Simulation summary

O₂Ti (anatase), P = 4 GPa
functional: GLLB-SC
calculated lowest direct bandgap: 4.531 eV
expt.: O2Ti (anatase, I41/amd) at ambient pressure: smallest direct gap = 3.5 eV

As₂In₃P in #44
functional: r2SCAN+rVV10
E_f: -0.36 eV per atom

BiGaPd₄Y₄ in #83
functional: WC
remark: doubtful: it includes the strain energy of another functional's geometry
E_f: -0.88 eV per atom

ordered Ga₀.₅Al₀.₅N in #156, -1% [1-100] uniaxial strain
functional: PBE
hole effective mass (harmonic mean over directions): 0.606 m₀
ΔE vs. the undeformed cell: 1.075 meV/atom
σ (uniaxial, tension positive): -2.978 GPa

YAl3O6 in R3, +2.4% uniaxial strain along [0001]
functional: PBEsol
remark: doubtful
hole effective mass (harmonic mean over directions): 2.104 m₀

Fe₂TiV in #123, biaxially strained by +2% in the (001) plane, cell otherwise fixed
functional: PBEsol
mean nearest-neighbour (NN) spacing: 2.506 Å
minimum first-shell distance around Fe: 2.489 Å
distance from iron to the furthest atom in its first coordination sphere: 3.015 Å

ordered Cs₀.₅Rb₀.₅Cl in #164, (0001) biaxial strain, ε = +2%
functional: PBEsol
calculated lowest direct bandgap: 4.846 eV

2H-Si₀.₅Ge₀.₅
functional: PBE
remark: without LO-TO splitting
top zone-centre optical mode: 395 1/cm
expt.: Si0.5Ge0.5 (diamond-type random alloy, Fd-3m): highest zone-centre phonon = 490 cm⁻¹ (film, 300 K, Raman scattering)